Computed values

| crystal | space group | case | expt. | functional | result |
|---|---|---|---|---|---|
| Ni7Co3Si2 | P-3m1 | - | - | r2SCAN | K_0 228 GPa |
| Zn3MgO4 | Cm | - | Zn3MgO4 (alloy, P63mc): band gap = 3.83 eV (film, optical absorption) | r2SCAN | computed E_g 1.82 eV |
| GdHCl | R-3m | - | - | r2SCAN+rVV10 | largest atomic magnetic moment 6.90 Bohr magnetons; μ_0M 0.00 T; abs((N_↑ − N_↓)/(N_↑ + N_↓)) at E_F 0.0 %; energy advantage of parallel spin alignment over the best alternative arrangement -25 meV per magnetic atom |
| Cu4Sc2S5 | Cmc21 | - | - | r2SCAN | volume 17.0 Å³ per atom |
| olivine-type lithium cobalt arsenate | - | - | - | r2SCAN+U | theoretical density 4.45 g/cc; decomposition energy ΔE_d (compound minus competing phases) 6 meV/atom |
| AlIr3NiSi3 | P21 | NSP calculation | - | r2SCAN | theoretical density 11.94 g/cc; cohesive energy per atom 6.13 eV atom⁻¹; electronic density of states at the Fermi level N(E_F) 0.03 per eV per atom |
| (PI3)(NH3) | Cm | - | - | r2SCAN+D4 | volume 24.9 Å³ per atom |
| FeU4Si3 | Cm | - | - | r2SCAN | theoretical density 12.54 g/cc; cohesive energy per atom 5.31 eV atom⁻¹; electronic density of states at the Fermi level N(E_F) 1.038 per eV per atom |
| La6Na5O6Br13 | P2 | NSP calculation | - | r2SCAN | theoretical density 4.61 g/cc; cohesive energy per atom 4.66 eV atom⁻¹ |
| MnNaH3 | C2/m | - | - | r2SCAN | volume 10.4 Å³ per atom |
| Cu3CsO2 | P-3m1 | - | - | r2SCAN+rVV10 | theoretical density 4.88 g/cc; decomposition energy ΔE_d (compound minus competing phases) 3 meV/atom; cohesive energy per atom 3.96 eV atom⁻¹ |
| potassium tetraselenotungstate | Fd-3m | - | - | r2SCAN | theoretical density 1.70 g/cc; decomposition energy ΔE_d (compound minus competing phases) 121 meV/atom; cohesive energy per atom 3.68 eV atom⁻¹ |